| crystal | space group | theory | remark | ΔE_f [eV/atom] | experiment |
|---|---|---|---|---|---|
| rutile (titania) | - | SevenNet-0 (machine-learned potential) | - | -3.06 | formation enthalpy -943.9 kJ/mol (298 K, CODATA review of thermochemical data) |
| In2Ga2N2AsSb | C2 | LDA | doubtful: it includes the strain energy of another functional's geometry | -0.21 | - |
| AgAl5Co2Cu2 | C2/m | LDA | doubtful: it includes the strain energy of another functional's geometry | -0.33 | - |
| Pb2CdSnTe4 | Cmmm | AM05 | doubtful: it includes the strain energy of another functional's geometry | -0.30 | - |
| HgMgS3Zn | P3m1 | WC | - | -0.78 | - |
| Sr5PbS6 | P-31m | LDA | - | -2.08 | - |
| AgInTe2 | Pna21 | PBEsol | - | -0.21 | AgInTe2 (I-42d): formation enthalpy -115.1 kJ/mol (powder, 298 K, solid-state EMF at 420-489 K) |
| I6InK2Y | R3 | HSE06 | - | -1.47 | - |